Volume, by material and method

DyRhIn (P-62m). Experiment gives 20.84 Å³/atom (diffraction). Calculations give 20.91 Å³/atom with DFT (r2SCAN), 21.4 Å³/atom with DFT (PBE) and 20.65 Å³/atom with r2SCAN+rVV10.

CH4Co2O7P2 (C2/c). In the lab it is 10.36 Å³/atom (293 K, diffraction). Calculations give 10.19 Å³/atom with r2SCAN+rVV10.

KC4H4O5N2SF·H2O (P-1). Experiment gives 10.62 Å³/atom (diffraction). Calculations give 10.06 Å³/atom with r2SCAN+rVV10 and 10.42 Å³/atom with HSE06+D3.

C4H12AuN (P4/nmm). In the lab it is 8.71 Å³/atom (93 K, diffraction). Calculations give 8.34 Å³/atom with r2SCAN+rVV10.